| crystal | space group | case | functional | remark | result | lab value |
|---|---|---|---|---|---|---|
| ordered Hf0.5Zr0.5Sn0.5Ge0.5O4 | Pm | -1.5% [001] uniaxial strain, lateral dimensions fixed | DFT-PBEsol | - | average electron effective mass 0.39 mₑ | - |
| aluminum tantalate | C2/c | - | DFT-PBEsol | - | shortest interatomic distance involving Al 1.811 angstrom | - |
| Sr2SnTiO6 | P4/mmm | - | AM05+U | - | calculated E_g 2.40 eV | - |
| RuCo3Ni2 | Pmmm | - | DFT-PBEsol | - | net spin moment 1.01 Bohr magnetons per atom | - |
| theta-Ni2Si | P63/mmc | - | DFT (LDA) | - | lattice parameter a 3.841 angstrom; c-axis lattice parameter 4.874 angstrom; theoretical density 7.757 g cm⁻³; nearest-neighbor distance averaged over all atoms 2.291 angstrom | a = 3.805, c = 4.89 Å (Ni2In type, high-temperature θ form), density = 7.88 g/cm³ (θ, hexagonal, X-ray) |
| ordered AlSe0.5S0.5 | P6_3mc | - | PBE+D3(BJ) | - | theoretical density 2.985 g cm⁻³; nearest-neighbor distance averaged over all atoms 2.384 angstrom | - |
| ordered Ge1.5Si1.5N4 | C2 | same cell size and shape as Zr3Si3N8 | DFT (r2SCAN) | - | average electron effective mass 0.25 mₑ | - |
| Ca5Ge3H | I4/mcm | +2.25% shear deformation between [100] and [001] | DFT-PBE | doubtful | DOS near E_F (about ±0.4 eV) 0.428 states/eV per atom | - |
| WTiO4 | Cmmm | +3% biaxial strain in (010), no Poisson relaxation | DFT (r2SCAN) | doubtful | energy relative to the unstrained structure 38.76 meV/atom | - |
| Au2BiScO4 | P-3m1 | under biaxial strain of -0.75% in the (0001) plane | hybrid DFT (HSE06) | - | calculated minimum vertical band gap 2.797 eV | - |
| SrAl2Si2 | P-3m1 | - | SCAN | - | average volume per atom 22.6 A^3/atom | - |
| NiAs-type chromium antimonide | - | +2% [11-20] uniaxial strain, lateral dimensions fixed | PBE+rVV10L | - | DOS near E_F (about ±0.2 eV) 0.562 states/eV per atom; average electron speed at the Fermi level 4.594 10⁵ m/s; spin polarization P close to the Fermi level 34.62 %; maximum atom-resolved spin moment 2.903 μ_B | unstrained CrSb (P63/mmc): ordered moment = 2.7 μB (for Cr, 298 K, neutron diffraction) |
| tungsten disulfide | P6_3/mmc | under biaxial strain of -2.4% in the (0001) plane | PET-MAD-S 1.6+D3(BJ) (machine-learned potential) | - | lowest optical phonon frequency at Γ (imaginary shown as negative) 18.68 1/cm | - |
| cubic perovskite CaVO3 | - | - | revPBE | doubtful | net spin moment 0.06 Bohr magnetons per atom | - |
| Sr2MnMoO6 | P21/c | - | DFT (r2SCAN) | - | net spin moment 0.00 Bohr magnetons per atom | - |
| ordered MgMnS0.5Se0.5Te | P4mm | same cell size and shape as Mg2Zn2SSeTe2 | DFT (LDA) | - | DOS near E_F (about ±0.2 eV) 0.132 states/eV per atom; spin polarization P close to the Fermi level -14.18 %; maximum atom-resolved spin moment 4.798 μ_B | - |
| Li7Ni9Sb8 | Fm-3m | - | DFT-PBE | - | heat of formation -0.38 eV per atom | - |
| PbSnSeTe | R3m | under biaxial strain of -3.6% in the (0001) plane | DFT (LDA) | - | lowest optical phonon frequency at Γ (imaginary shown as negative) 57.88 1/cm | - |
| Co6TaGeSi | P-6 | spins alternating (0001) planes | DFT (LDA) | - | calculated E_g 0.00 eV | - |
| ZnTeO4 | F-43m | - | DFT-PBE | - | average electron effective mass 0.44 mₑ | - |
| TiSi3O8 | P3 | at 1.5 GPa | DFT-PBEsol | - | average volume per atom 16.6 A^3/atom | - |
| hcp rhodium | P6_3/mmc | +0.8% strain applied along the [11-20] axis | DFT-PBEsol | - | average volume per atom 13.7 A^3/atom | unstrained Rh (Fm-3m): volume = 13.75 Å³/atom (diffraction) |
| ordered LiTa0.5Nb0.5O3 | R-3 | - | DFT-PBEsol | - | average electron effective mass 0.61 mₑ | - |
| ordered Mg0.25Zn0.5Cd0.25O | Pm | - | DFT-PBE | - | average volume per atom 13.5 A^3/atom | - |